Simulation summary

With vdW-DF-cx, we obtain for NiPSe3 (#12) (remark: not the ground state; doubtful: the moment doesn't fit the electron count, so bands are partly filled on this k-mesh) a largest local magnetic moment (spin contribution) of 1.035 Bohr magnetons.
Calculations on the (11-20) BaOsF6 surface (#148) (3.7 Å thick) with HSE06 hybrid DFT yield a largest local magnetic moment (spin contribution) of 1.213 Bohr magnetons.
Calculations on a neutral oxygen vacancy defect (next to 1 Ti) in K2TiFeO6 (#99) (40 atoms per supercell) with r2SCAN meta-GGA yield a largest local magnetic moment (spin contribution) of 3.323 Bohr magnetons.
Calculations on a neutral germanium vacancy defect in GeSi7 (#115) (64 atoms per supercell) with DD-RSH-CAM yield a largest local magnetic moment (spin contribution) of 0.000 Bohr magnetons.
With HSE06 hybrid DFT, we obtain for the (100) CuMoO4 surface (#63) (8.4 Å thick) (remark: doubtful) a largest local magnetic moment (spin contribution) of 0.803 Bohr magnetons.
With BEEF-vdW, we obtain for Cs2RhF4Cl2 (#139) a largest local magnetic moment (spin contribution) of 0.722 Bohr magnetons.
Experimentally, CuCrO2 (R-3m) has an ordered moment of 2.8 μB (for Cr, give or take 0.2, the largest moment of an elliptical helix, at 5 K, by neutron diffraction, on a single crystal). Calculations on CuCrO2 (#63) with GGA-PBEsol yield a largest local magnetic moment (spin contribution) of 2.394 Bohr magnetons.
With GGA-PBEsol, we obtain for the (11-20) BaVF6 surface (#148) (7.4 Å thick) a largest local magnetic moment (spin contribution) of 0.932 Bohr magnetons.
Calculations on the (010) surface of LiFeAl2O6 (C2/m) (4.2 Å film) with r2SCAN+rVV10 (remark: not the ground state) yield a largest local magnetic moment (spin contribution) of 2.689 Bohr magnetons.
Calculations on Cs2NpBr6 (#225) with r2SCANh yield a largest local magnetic moment (spin contribution) of 3.257 Bohr magnetons.
With GGA-PBEsol, we obtain for CsCrTe2 (R3m) a largest local magnetic moment (spin contribution) of 3.158 Bohr magnetons.
Experimentally, Mn2O3 (Pbca) has an ordered moment of 4.2 μB (for Mn, 2 K, neutron powder diffraction). With GGA-PBEsol, we obtain for Mn2O3 (Ia-3) a largest local magnetic moment (spin contribution) of 3.446 Bohr magnetons.